PBE+D3(BJ) predicts that H₂HgSnO₄ in Pmc2₁ ((001) plane strained biaxially by -1%) has a calculated direct band gap of 0.393 eV.

GFN1-xTB (tight binding) gives Ge2Si3C5 in P3m1 (+3% biaxial strain in the (0001) plane) a calculated direct band gap of 3.472 eV.

hybrid DFT (HSE06) gives benitoite-type barium zirconium silicate (under biaxial strain of -4.5% in the (0001) plane, other dimensions fixed) a calculated direct band gap of 7.048 eV.

HSE06@PBE predicts that MgZnSi2N4 in Pc (+5.4% shear strain between [010] and [001]) has a calculated direct band gap of 5.177 eV.

HSE03 gives ZrHfO₄ in C2 a calculated direct band gap of 5.783 eV.

PBEsol+D3(BJ) predicts that MgZn₂O₃ in P3m1 ((0001) plane strained biaxially by -2%) has a calculated direct band gap of 1.199 eV. Experimentally, MgZn2O3 (alloy, P63mc) has a band gap of 3.99 eV (film, optical transmission).

hybrid DFT (HSE06) predicts that lead metastannate in Amm2 ((010) plane strained biaxially by +1.5%) has a calculated direct band gap of 3.111 eV. Experiment gives unstrained PbSnO3 (Fd-3m) a band gap of 2.8 eV (powder, UV-vis diffuse reflectance).

PBEsol0 predicts that TiSO₅ in Pnma (pressure: 3 GPa) has a calculated direct band gap of 4.457 eV.

PBEsol+D3 gives CdMgTe₂ in P3m1 a calculated direct band gap of 1.562 eV.

HSE06@PBE predicts that Cd₈S₇Se in P3m1 has a calculated direct band gap of 1.630 eV.

GW (G0W0@PBE) predicts that rock salt strontium telluride ((111) plane strained biaxially by -1.2%) has a calculated direct band gap of 3.458 eV. Measurements on unstrained SrTe (Fm-3m) find a smallest direct gap of 3.6 eV (optical spectroscopy).

PBE0 predicts that PTO in P4mm has a calculated direct band gap of 3.840 eV.